First-principles data

NbNaS₂ in #187 was studied in r²SCAN+rVV10, where its magnetic moment per atom equals 0.00 μB per atom.

Within r²SCAN, from the optical spectrum, ordered Sr₀.₅Ca₀.₅CuO₂ in #123 is found to have a plasma frequency of the Drude term of 4.24 eV.

YInS2 in R-3m was studied in r²SCAN, where its mass density equals 4.32 g/cm^3, its E_compound − E_competing phases equals 58 meV/atom and its atomisation energy per atom equals 4.73 eV per atom.

RbSbCO₃F₂ in #1 was studied in r²SCAN, where its ΔHf equals -2.00 eV per atom.

Au₂O₃ (auric oxide) in #43 was studied in r²SCAN, where its mass density equals 11.08 g/cm^3, its E_compound − E_competing phases equals -46 meV/atom and its atomisation energy per atom equals 3.22 eV per atom. Experiment gives it a density of 10.61 g/cm³.

SrLa2Sn2As4 in P-3m1 was studied in r²SCAN+rVV10, where its mass density equals 5.82 g/cm^3, its E_compound − E_competing phases equals 58 meV/atom, its atomisation energy per atom equals 4.39 eV per atom and its DOS(EF) equals 0.02 per eV per atom.

ScAg₂YF₁₂ in #2 was studied in r²SCAN+rVV10, where its ΔHf equals -2.75 eV per atom.

c-boron nitride was studied in DD-RSH-CAM, where its calculated band-gap energy equals 6.56 eV. In experiments on BN (F-43m), the band gap is 6.1 eV (zinc blende, indirect).

In₃IBr₂ in #63 was studied in r²SCAN+rVV10, where its magnetic moment per atom equals 0.00 μB per atom.

YThSb2Te2 in P4mm was studied in r²SCAN+rVV10, for the best-conducting or the mean polarisation, where its lowest plasmon energy for the most conductive or the average polarisation equals 15.72 eV.

Cd2Pb3 in I4/mmm was studied in r²SCAN, where its volume per atom equals 27.5 Å³ per atom.

NaSbI₄ in #12 was studied in HSE06, where its calculated band-gap energy equals 2.02 eV.

Zn₂PtTi in #225 was studied in r²SCAN+rVV10, for the best-conducting or the mean polarisation, where its lowest plasmon energy for the most conductive or the average polarisation equals 12.89 eV.

Within r²SCAN, SnS in I41/amd is found to have an optical permittivity ε_opt of 16.64. In the lab, SnS (Pnma) shows an electronic permittivity of 14 (single crystal, along c, 300 K, oscillator fit to polarised far-infrared reflectivity).

Within HSE06, BiMgO(BO3) in Pnma is found to have a calculated minimum vertical gap between the valence and conduction bands of 4.78 eV and a calculated band gap with SOC of 4.10 eV.

Within r²SCAN+rVV10, Hg₂SiTe₄ in #82 is found to have a magnetic moment per atom of 0.00 μB per atom.